{"formula": "Mo3Si4C7", "sg": "R3m", "case": "at 7.5 GPa", "xc": "r²SCAN", "V/N [Å^3/atom]": 11.0}
{"formula": "monoclinic Ca8CoNi3", "sg": "Pm, no. 6", "xc": "PBEsol", "heat of formation [eV per atom]": -0.05}
{"formula": "tetragonal MgCdZnPbS4", "sg": "I-4, no. 82", "xc": "r²SCAN", "V/N [Å^3/atom]": 25.1}
{"formula": "tetragonal Cu8Ga", "sg": "I4/mmm, no. 139", "xc": "PBEsol", "V/N [Å^3/atom]": 11.6}
{"formula": "tetragonal PtIn3", "sg": "I4/mmm, no. 139", "xc": "BLYP", "V/N [Å^3/atom]": 24.6}
{"formula": "tetragonal manganese(II) niobate", "sg": "P4_2/mnm, no. 136", "expt.": "MnNb2O6 (Pbcn): volume = 11.73 Å³/atom (diffraction)", "xc": "CHGNet 0.3.0 (machine-learned potential)", "V/N [Å^3/atom]": 12.3}
{"formula": "hexagonal Mn6NiBi2", "sg": "P-62m, no. 189", "case": "biaxial ε_∥ = -3%, (10-10) plane", "xc": "HSE06", "mean density of states in a window of roughly ±0.2 eV centred on E_F [states/eV per atom]": 0.188, "max. atomic spin moment m_s [μ_B]": 4.488, "E(ε) − E(0) [meV per atom]": 8.517, "average in-plane normal stress (+ tensile, − compressive) [GPa]": -2.356}
{"formula": "rhombohedral ordered Sn1.5Ge1.5Pb", "sg": "R3m, no. 160", "xc": "PET-MAD-S 1.6 (machine-learned potential)", "C44 [GPa]": 16.73, "ν_H": 0.310, "v_L (polycrystal) [km s⁻¹]": 3.337, "polycrystalline transverse sound velocity [km s⁻¹]": 1.751, "θ_D from the mean sound velocity [K]": 183.1}